* AuCu5Sn6 (P-3m1), at 2 GPa: optB88-vdW density of states within about 0.4 eV of the Fermi level 0.322 states/eV per atom
* SnWO$_{5}$ (Amm2, #38), (010) plane strained biaxially by +2%: GGA-PBEsol strain normal to the (010) plane -1.056 %
* spinel CdCr$_{2}$S$_{4}$, (001)-layered antiferromagnetic order: r²SCAN net moment 0.00 μB/atom; vs measured: CdCr2S4 (Fd-3m): saturation moment per atom = 0.8571 μB
* Mn$_{3}$Ni$_{3}$SbP$_{2}$ (P$\bar{6}$, #174), (0001) plane strained biaxially by +2.4%: GGA-PBE strain normal to the (0001) plane -3.303 %
* CdZn$_{4}$S$_{5}$ (I$\bar{4}$m2, #119), (110) plane strained biaxially by +1%: GGA-PBE lattice constant a 3.901 Å, lattice constant c 28.17 Å, density 4.140 g/cm³, mean distance to the nearest neighbour 2.389 Å, shortest distance from Cd to its first shell of neighbours 2.549 Å, longest distance from Cd to its first shell of neighbours 2.549 Å
* Hf2Ag (I4/mmm), +1.5% biaxial strain in the (001) plane: CHGNet 0.3.0 (machine-learned potential) (remark: doubtful: it relaxed to a cell whose proportions differ from the given one's by over 8%) energy relative to the unstrained cell 1.782 meV/atom, mean in-plane stress, positive in tension 0.886 GPa
* Ba$_{2}$SnTiO$_{6}$ (P4/mmm, #123), (001) plane strained biaxially by -1.6%: r²SCAN volume 13.1 Å³/atom
* CdZnTe$_{2}$ (Pmn2$_{1}$, #31): GGA-PBE calculated smallest direct gap 0.722 eV
* CoCrO$_{4}$ (Cmcm, #63), (010) plane strained biaxially by +1.6%: GGA-PBE lattice constant a 5.652 Å, lattice constant b 8.197 Å, lattice constant c 6.238 Å, density 4.020 g/cm³, mean distance to the nearest neighbour 1.720 Å, shortest distance from Cr to its first shell of neighbours 1.639 Å; vs measured: CoCrO4 (Cmcm): a = 5.524, b = 8.308 Å (powder, X-ray diffraction, on the paper's own axes); unstrained CoCrO4 (phase not stated): density = 4 g/cm³ (298 K)
* TiTaC$_{2}$ (Pmmn, #59): GGA-PBEsol calculated band gap 0.00 eV
* WMo₂ReS₈ (Pmm2), uniaxial strain ∥ [010]: -1.2%: GGA-PBE density of states within about 0.4 eV of the Fermi level 0.241 states/eV per atom
* InGa$_{3}$Sb$_{4}$ (I$\bar{4}$2m, #121), Fmm2 ordered phase: GGA-PBEsol energy relative to the P-4m2 order -1.845 meV/atom